Simulation summary

compound & space group & case & theory & remark & compression modulus [GPa] & expt. \\
\hline
BaB$_{6}$ & Pm$\bar{3}$m & - & vdW-DF2 & - & 139 & - \\
Co$_{3}$O$_{4}$ & Fd$\bar{3}$m & - & PBE+D3 & D3 may have made this false & 215 & bulk modulus = 190 GPa \\
rock-salt EuS & - & - & HSE06+D3 & - & 56 & bulk modulus = 61 GPa (cubic) \\
NbFeSb & F$\bar{4}$3m & - & revPBE+D3 & - & 186 & - \\
gillespite (BaFeSi$_{4}$O$_{10}$) & - & - & r2SCAN+U & - & 89 & bulk modulus = 62 GPa (gillespite I (tetragonal), single crystal, isothermal, static compression) \\
hashemite (BaCrO$_{4}$) & - & - & vdW-DF3-opt2 & - & 55 & bulk modulus = 53 GPa (high-pressure X-ray diffraction in methanol-ethanol) \\
diaspore (AlO(OH)) & - & - & PBE0 & - & 155 & bulk modulus = 145.3 GPa (ultrasonics by Haussühl) \\
chalcopyrite ZnGeAs$_{2}$ & - & - & rev-vdW-DF2 & - & 62 & - \\
scheelite-type BaWO$_{4}$ & I4$_{1}$/a & - & rVV10, under hydrostatic pressure & - & 65 & bulk modulus = 57 GPa \\
gamma-CuI & - & lattice parameters and atomic positions from r2SCAN+rVV10 & AFQMC, under hydrostatic pressure & in a supercell of 8 atoms, carried to the infinite crystal by the RPA & 38 & bulk modulus = 35.5 GPa \\
cubic BaSnO$_{3}$ & - & - & rev-vdW-DF2 & - & 144 & bulk modulus = 146 GPa (cubic, ceramic) \\
PrAlO$_{3}$ & R$\bar{3}$c & - & B3LYP & - & 193 & - \\
rhombohedral LaAlO3 & R-3c & - & B3LYP & - & 189 & bulk modulus = 195.8 GPa (average of Carpenter et al.'s measured elastic constants) \\
cubic Mg$_{2}$Sn & - & - & r2SCAN+D4 & - & 47 & bulk modulus = 41.3 GPa (single crystal, from measured single-crystal elastic constants) \\
chalcopyrite ZnSnAs2 & I-42d & - & AM05 & - & 58 & - \\
dolomite CaMg(CO$_{3}$)$_{2}$ & - & - & revTPSS & - & 91 & bulk modulus = 94.9 GPa (dolomite, ordered, single crystal, ultrasonic) \\
benitoite-type BaTiSi$_{3}$O$_{9}$ & - & - & DFT-r2SCAN & - & 121 & bulk modulus = 117.9 GPa (benitoite, low-pressure hexagonal, single crystal, single-crystal X-ray diffraction compression) \\
GdAlO$_{3}$ perovskite & - & - & r2SCAN+rVV10 & - & 208 & bulk modulus = 203 GPa (perovskite, adiabatic aggregate value) \\
hcp Tc & P6$_{3}$/mmc & - & OFR2 & - & 322 & bulk modulus = 281 GPa (hcp, polycrystal, 298 K) \\
alpha-WB & - & - & optB88-vdW & - & 339 & bulk modulus = 381 GPa (powder, radial X-ray diffraction in a diamond anvil cell to 36 GPa) \\
β-GaS & - & - & DFT-PBEsol & - & 22 & bulk modulus = 37 GPa \\
otavite (CdCO$_{3}$) & R$\bar{3}$c & - & rev-vdW-DF2, Reuss's bound, as under hydrostatic pressure & - & 92 & bulk modulus = 98 GPa (powder, 295 K, X-ray P-V data to 7.3 GPa) \\
fluorite-type AuGa$_{2}$ & - & - & rVV10 & - & 59 & - \\
triclinic CuWO$_{4}$ & - & - & LAK & - & 114 & bulk modulus = 139 GPa (triclinic cuproscheelite, high-pressure powder x-ray diffraction) \\
AuIn2 & Fm-3m & - & optB88-vdW & - & 53 & - \\
skutterudite CoAs$_{3}$ & - & - & DFT-PBEsol & - & 130 & bulk modulus = 101 GPa (skutterudite) \\
cubic Laves phase YAl$_{2}$ & - & - & HSE06+D3 & - & 93 & bulk modulus = 80 GPa \\
Cd$_{2}$SiO$_{4}$ & Fddd & - & vdW-DF-cx, Reuss's bound, as under hydrostatic pressure & - & 117 & bulk modulus = 119.5 GPa (by diffraction, on a single crystal) \\
ErPdSb & F-43m & - & RPBE & - & 83 & - \\
Cs2W3O9(TeO3) & P63 & - & revPBE, Reuss's bound, as under hydrostatic pressure & - & 26 & - \\
calcite (CaCO$_{3}$) & - & - & vdW-DF3-opt2, Reuss's bound, as under hydrostatic pressure & - & 78 & bulk modulus = 71 GPa (calcite) \\
TbB$_{4}$ & P4/mbm & - & AM05 & - & 188 & bulk modulus = 176.1 GPa (powder, 295 K, diamond-cell XRD to 10 GPa) \\